First-principles data

When trigonal B2NP (space group P-3m1) is calculated with rVV10, the volume per atom is 11.0 Å³ per atom. We ran PBE+D3(BJ) on Mo3NbS8 (space group P-6m2) and found that its volume per atom is 17.6 Å³ per atom. We ran GGA-PBE on rhombohedral BaPbF4 (space group R-3m) (at the lattice parameters of SrPbF4) (remark: without LO-TO splitting) and found that its top zone-centre optical mode is 321 cm⁻¹. When YAlN2 (space group R-3m) (on the lattice of YScN2) is calculated with GGA-PBEsol, the calculated VBM–CBM gap is 0.92 eV. We ran PET-MAD-S 1.6 (machine-learned potential) on Mo5Ge3 (space group I4/mcm) and found that its volume per atom is 15.0 Å³ per atom. We ran GGA-PBE on monoclinic RuCo4Si10 (space group C2/m) (-1.5% axial strain in the [010] direction) and found that its density of states within about 0.4 eV of the Fermi energy is 0.356 states/eV per atom, its energy difference ΔE with respect to the unstrained lattice is 1.691 meV per atom and its uniaxial stress (tension positive) is -2.620 GPa. We ran r²SCAN+D3(BJ)-ATM on Mg6ZnS7 (space group R-3m) and found that its calculated minimum direct band gap is 2.784 eV. When NbMoN2 (space group R-3m) is calculated with PET-OMAD-S (machine-learned potential) (remark: doubtful: it relaxed to a cell whose proportions differ from the given one's by over 8%), the c11 is 364.0 GPa, the c12 is 308.7 GPa, the c13 is 272.3 GPa, the c33 is 356.0 GPa and the c44 is 165.7 GPa. We ran r²SCAN+D4 on cubic AuSb2 (space group Fm-3m) and found that its volume per atom is 26.3 Å³ per atom. When AuSb2 (Fm-3m) is measured, the volume is 24.57 Å³/atom (diffraction). When LiCo3O6 (space group C2/m) is calculated with GGA-PBE, the total magnetic moment per atom is 0.20 μ_B/atom. We ran GGA-PBEsol on hexagonal SrPbP (space group P-6m2) (remark: doubtful: it includes the strain energy of another functional's geometry) and found that its formation enthalpy is -0.45 eV atom⁻¹. When Nb2Mo2Se5Te3 (space group P3m1) is calculated with optB88-vdW (remark: doubtful: it includes the strain energy of another functional's geometry), the formation enthalpy is -0.52 eV atom⁻¹. When orthorhombic Ag3Cu3Sn2 (space group Pmm2) is calculated with LDA (remark: doubtful: the k-mesh, or the interpolation on it, may be too coarse), the density of states within about 0.2 eV of the Fermi energy is 0.259 states/eV per atom. We ran GGA-PBE on trigonal TiO2 (space group P3221) and found that its formation enthalpy is -3.03 eV atom⁻¹. In the lab, TiO2 (P42/mnm) shows a formation enthalpy of -943.9 kJ/mol, or -3.261 eV/atom (298 K, CODATA review of thermochemical data). We ran GGA-PBEsol on fcc Ru and found that its density of states within about 0.2 eV of the Fermi energy is 1.054 states/eV per atom, its avg. Fermi velocity vF is 6.933 10⁵ m/s, its isotropic shear modulus μ (Hill approximation) is 200.7 GPa, its E_VRH is 502.8 GPa, its c11 is 516.4 GPa and its c12 is 250.5 GPa. Experimentally, Ru (hcp, P63/mmc) has a shear modulus of 173 GPa (298 K, annealed) and a Young's modulus of 432 GPa. We ran PET-OMat-S (machine-learned potential) on cubic Co3NiAl4 (space group Im-3m) and found that its formation enthalpy is -0.61 eV atom⁻¹. When Ge2N2O (space group Imm2) (-1.5% uniaxial strain along [010]) is calculated with PBEsol+D3(BJ), the energy difference ΔE with respect to the unstrained lattice is 1.414 meV per atom and the uniaxial stress (tension positive) is -1.991 GPa. We ran r²SCAN on cubic InF3 (space group Pm-3m) (biaxially strained by -2.4% in the (001) plane) and found that its volume per atom is 17.0 Å³ per atom. In the lab, unstrained InF3 (R-3c) shows a volume of 15.19 Å³/atom (diffraction). We ran r²SCAN on trigonal Ti3Ta3C4Si2 (space group P3m1) (biaxially strained by +1.6% in the (0001) plane) and found that its volume per atom is 12.7 Å³ per atom. We ran GGA-PBEsol on orthorhombic YTaO4 (space group Pmma) and found that its volume per atom is 21.9 Å³ per atom. Experimentally, YTaO4 (P2/c) has a volume of 12.22 Å³/atom (diffraction). We ran MACE-MPA-0 (machine-learned potential) on hexagonal IrCu (space group P-6m2) and found that its c44 is 67.06 GPa, its Poisson's ratio (Voigt–Reuss–Hill average) is 0.333, its polycrystalline longitudinal elastic wave velocity vl is 4.804 km s⁻¹, its vt (polycrystal) is 2.404 km s⁻¹ and its elastic Debye temperature θD is 338.4 K. We ran GGA-PBE on tetragonal Ruddlesden-Popper Sr3Hf2O7 (space group I4/mmm) (+2% axial strain in the [110] direction) and found that its calculated minimum direct band gap is 3.947 eV. When trigonal MoSeS (space group P-3m1) (biaxially strained by -0.8% in the (0001) plane) is calculated with r²SCAN+D3(BJ), the volume per atom is 18.9 Å³ per atom. When monoclinic ordered Ge0.25Si0.75O2 (space group C2/m) (+2% axial strain in the [001] direction) is calculated with GGA-PBEsol, the conduction-band effective mass is 0.42 m₀.